According to DD-r2SCANH, InAlPSb [Cc] has a calculated largest gap near E$_F$ of 1.823 eV and a calculated energy gap between occupied and unoccupied states of 1.823 eV.

At the HSE06+D3(BJ) level, the V$_{Br}^{0}$ defect in AcBr$_2$I [Cmcm] (supercell of 24 atoms) shows a calculated largest gap near E$_F$ of 2.878 eV, a calculated energy gap between occupied and unoccupied states of 0.755 eV, a cell spin magnetic moment of 1 Bohr magnetons and a maximum atom-resolved spin moment of 0.095 Bohr magnetons.

At the OFR2 level, a neutral Ir vacancy in Hf2IrAl3 [R-3m] (24-atom cell) shows a N(E) within ~0.4 eV of E$_F$ of 0.692 states/eV per atom.

According to r2SCAN, a neutral Br vacancy in a sheet of YBr3 (32-atom cell, Br-rich) (remark: doubtful: the cell's symmetry or starting geometry may have kept it from a lower structure) has an E$_f$ of 4.6 eV.

According to SevenNet-l3i5 (machine-learned potential), PbFCl-type NdSF has a formation energy from the elements of -3.0 eV per atom.

According to r2SCAN+rVV10, the V$_{Al}^{0}$ defect (next to 8 Co, 3 Ni and 1 Rh) in Rh-Co-Ni-Al compound RhCo$_6$Ni$_2$Al$_3$ [Fmmm] (supercell of 36 atoms) has a N(E) within ~0.4 eV of E$_F$ of 0.729 states/eV per atom, a spin polarisation in the vicinity of the Fermi level of -55.70 %, a cell spin magnetic moment of 35.67 Bohr magnetons and a maximum atom-resolved spin moment of 1.993 Bohr magnetons.

At the r2SCAN level, a neutral Ge interstitial in Ca2Pt3AlGe4 [P-4m2] (30-atom cell) shows a maximum displacement of a host atom from its unrelaxed position of 1.062 Å.

At the HSE06 level, the Na$_{Zn}$ defect (site 2 of 8) in zinc sulphide (ZnS) [P3m1] (1-in-24 replacement) (remark: doubtful: it includes the strain energy of another functional's geometry) shows an energy of substitution of 1.9 eV.

According to r2SCAN+D3(BJ), Ta-site vanadium (site 2 of 2) in 4Hb-tantalum diselenide (dopant: V, 25%) has a maximum atom-resolved spin moment of 1.279 Bohr magnetons.

According to SevenNet-0 (machine-learned potential), YPd4Sb2 [P42/mnm] has an elastic tensor component C$_{44}$ of 28.48 GPa, a VRH Poisson's ratio of 0.402, a polycrystalline P-wave velocity of 4.082 km s⁻¹, a transverse sound velocity v$_t$ of the polycrystalline aggregate of 1.650 km s⁻¹ and a Debye temperature from elastic constants of 206.7 K.

According to MS0, the (010) surface of Cs2TlSb [P21/m] (4.7 Å film) has an ionization potential of 2.9 eV.

According to PBEsol, the (100) surface of Sr-Pd-Al compound SrPdAl$_3$ [I4mm] (slab thickness = 10.8 Å) has a work function of 3.8 eV.

According to PBEsol, the (100) surface of Y2Au2Pb [P42/mnm] (15.9 Å film) has a N(E) within ~0.4 eV of E$_F$ of 0.582 states/eV per atom.

According to HSE06, YAP (yttrium orthoaluminate) has a formation energy from the elements of -3.5 eV per atom. In the lab, it shows a formation enthalpy of -1813.4 kJ/mol, or -3.7589 eV/atom (perovskite, 298 K).

At the r2SCAN level, the (10-10) surface of BaTiV2O8 [P-3m1] (14.3 Å film) shows an ionization potential of 8.0 eV.

At the r2SCAN level, the Rh-Hg compound RhHg$_2$ [P4/mmm] shows an a of 4.583 Å and a unit-cell parameter c of 3.034 Å. When it is measured, a = 4.551, c = 2.998 Å (diffraction).